Curie-Weiss temperature, by material and method

LaCrO3 (Pnma)
- experiment: -600 K (very approximate, Curie-Weiss law poorly obeyed)
- calculated, DFT-r2SCAN: -331 K

monoclinic trirutile CrTa2O6
- experiment: -30 K (from the magnetic susceptibility, on a powder)
- calculated, r2SCAN+U: 12 K

LiCuVO4 (Imma)
- experiment: -15 K (orthorhombically distorted inverse spinel)
- experiment: -30 K (orthorhombically distorted spinel, fit above 100 K)
- calculated, r2SCAN+U: 10 K

ilmenite-type NaMnCl3
- experiment: 1 K (trigonal)
- experiment: 0 K (ilmenite type, single crystal, Curie-Weiss fit above 60 K, magnetic susceptibility)
- calculated, r2SCAN+U: 14 K
- calculated, r2SCAN+U fit to orders: 14 K
- calculated, r2SCAN+U+rVV10 fit to orders: 13 K

Gd2O3 (Ia-3)
- experiment: -17 K
- experiment: -18 K
- calculated, DFT-r2SCAN: -29 K

perovskite NdCrO3
- experiment: -292 K (magnetic susceptibility)
- calculated, r2SCAN linear response: -260 K

K2CuCl4·2H2O (P42/mnm)
- experiment: 1.2 K
- calculated, r2SCAN+U: 3.1 K

pyrochlore Lu2V2O7
- experiment: 97.4 K (from the high-temperature magnetic susceptibility, on a powder)
- calculated, r2SCAN+U: 86 K
- calculated, r2SCAN+U fit to orders: 86 K
- calculated, r2SCAN+U+rVV10 fit to orders: 86 K

Na2CrF4 (P21/c)
- experiment: 0 K
- calculated, r2SCAN+U: 16 K
- calculated, r2SCAN+U fit to orders: 16 K

PbCrO3 (Pm-3m)
- experiment: -240 K
- calculated, DFT-r2SCAN: 315 K

CoF2 (P42/mnm)
- experiment: -53 K
- calculated, r2SCAN+U fit to orders: -55 K
- calculated, r2SCAN+U: -55 K
- calculated, r2SCAN+rVV10 fit to orders: -75 K

BaMnF4 (Cmc21)
- experiment: -40 K
- calculated, r2SCAN+U: -60 K
- calculated, r2SCAN+U fit to orders: -60 K